First-principles data

compound, space group, system, functional, largest local magnetic moment (spin contribution) [μ_B], measured
Ba3Fe2O6, I4/mmm, -, PBE+U, 4.130, -
BaMnSb2, I4/mmm, at 4 GPa, PBE+U, 4.317, "BaMnSb2 (I4/mmm): ordered moment 3.95 μB (for Mn, at 4 K, by neutron diffraction, on a single crystal)"
RbLuV2O7, P4/mmm, -, r2SCAN meta-GGA, 0.000, -
silver chromite (AgCrO₂), "C2/m, monoclinic", -2% biaxial strain in the (100) plane, optB88-vdW, 2.554, -